TiFeIr2 in No. 225 was studied in r2SCAN, where its E_form equals -0.55 eV per atom. La5YGe4 in No. 140 was studied in r2SCAN (remark: the magnetic order is undecided), where its largest local moment equals 0.10 μ_B, its saturation magnetization equals 0.05 T, its magnitude of the spin polarization at the Fermi level equals 11 % and its energy by which FM order is favored over the best competing order equals 2 meV per magnetic atom. Within r2SCAN+rVV10, zinc-blende AlP is found to have a crystallographic density Dx of 2.35 g/cm^3, a decomposition energy ΔEd (compound minus competing phases) of -561 meV per atom and an E_coh of 4.37 eV per atom. In the lab, AlP (F-43m) shows a density of 2.4 g/cm³ (cubic, 300 K) and a cohesive energy of 4.26 eV per atom (bulk 3D crystal). Within HSE06, KMnO4 in No. 52 is found to have a calculated bandgap energy of 3.51 eV. Within r2SCAN, Zr8NbPb3C6 in No. 193 is found to have a shear modulus μ of 96 GPa and a Young's modulus of 237 GPa. Sr2FeRuO6 in No. 14 was studied in r2SCAN+U, where its magnetization M equals 0.00 μ_B/atom. MgIn2Sn2Sb2 (10-17) in No. 166 was studied in r2SCAN, where its specific surface energy equals 0.50 J/m². Nb4SiS8 in No. 216 was studied in r2SCAN+rVV10, where its crystallographic density Dx equals 4.45 g/cm^3, its decomposition energy ΔEd (compound minus competing phases) equals 87 meV per atom, its E_coh equals 5.48 eV per atom and its N(EF) equals 0.37 per eV per atom. Sb2Te3 in No. 62 was studied in r2SCAN+rVV10, where its B0 equals 24 GPa. Measurements on Sb2Te3 (alpha, rhombohedral, R-3m) find a bulk modulus of 36.1 GPa (powder, equation of state from earlier experiments). Within r2SCAN+rVV10, VRh3Bi12 in No. 148 is found to have a shear modulus μ of 30 GPa and a Young's modulus of 79 GPa. Within r2SCAN, CoPt3 in No. 194 is found to have a crystallographic density Dx of 18.40 g/cm^3, a decomposition energy ΔEd (compound minus competing phases) of 83 meV per atom, an E_coh of 5.49 eV per atom and a N(EF) of 1.13 per eV per atom. Within r2SCAN+rVV10, TiSeF8 in No. 114 is found to have a cell volume per atom of 14.6 Å^3/atom. CBi in P-3 was studied in r2SCAN+rVV10, where its E_form equals 0.03 eV per atom. Y2Mn2O3S2 in No. 119 was studied in r2SCAN (remark: not an altermagnet), where its degree of spin polarisation of a current flowing in the best direction equals 0.00 %, its largest altermagnetic splitting between spin-up and spin-down bands equals 0.00 eV and its average altermagnetic spin splitting equals 0.000 eV. Within r2SCAN+U, Al2VBO6 in No. 62 is found to have an E_form of -3.01 eV per atom. Within r2SCAN, Ag2OF in No. 55 is found to have a magnetization M of 0.00 μ_B/atom.